DFT results

Task: estimate the RPBE on rescaled r2SCAN geometries result for a neutral vacant Al site in nickel monoaluminide (NiAl) (Pm-3m) (reconstructed, with one Ni atom moved from its own site to a site of Al, removed Al referred to the pure element) (remark: not checked against measurements).
Answer: formation energy 2.1 eV

Q: What does r2SCAN+rVV10 on rescaled r2SCAN geometries give for a neutral Mo vacancy in Mo2C (Pbcn) (removed Mo referred to the pure element) (remark: not checked against measurements)?
A: The formation energy is 2.7 eV.

Measurements on Pd (Fm-3m) find a vacancy formation energy of 1.85 eV (by positron annihilation).
Q: What does r2SCAN meta-GGA give for a neutral Pd vacancy in palladium (Pd) (Fm-3m) (remark: not checked against measurements; run without spin, though r2SCAN would give the crystal moments)?
A: The formation energy is 1.2 eV.

Q: What does r2SCAN+rVV10 on rescaled r2SCAN geometries give for a neutral vacant Al site in cobalt monoaluminide (CoAl) (Pm-3m) (removed Al referred to the pure element) (remark: not checked against measurements; run without spin, though r2SCAN would give the crystal moments)?
A: The formation energy is 3.3 eV.

Task: estimate the PBEsol on rescaled r2SCAN geometries result for a neutral Ru vacancy in elemental ruthenium (Ru) (P6_3/mmc) (remark: not checked against measurements).
Answer: formation energy 3.0 eV

Experiment gives Mo (Im-3m) a vacancy formation energy of 3.2 eV (monovacancy formation enthalpy, quenching).
Task: estimate the r2SCAN meta-GGA result for a neutral Mo vacancy in molybdenum (Mo) (Im-3m) (remark: not checked against measurements).
Answer: formation energy 3.1 eV

Q: What does r2SCAN+rVV10 on rescaled r2SCAN geometries give for a neutral vacant Ti site in pentatitanium trisilicide (Ti5Si3) (P6_3/mcm) (the lowest of the inequivalent Ti sites, removed Ti referred to the pure element) (remark: not checked against measurements)?
A: The formation energy is 3.0 eV.

Task: estimate the PBEsol on rescaled r2SCAN geometries result for a neutral vacant Ru site in TiRu (Pm-3m) (removed Ru referred to the pure element) (remark: not checked against measurements).
Answer: formation energy 2.7 eV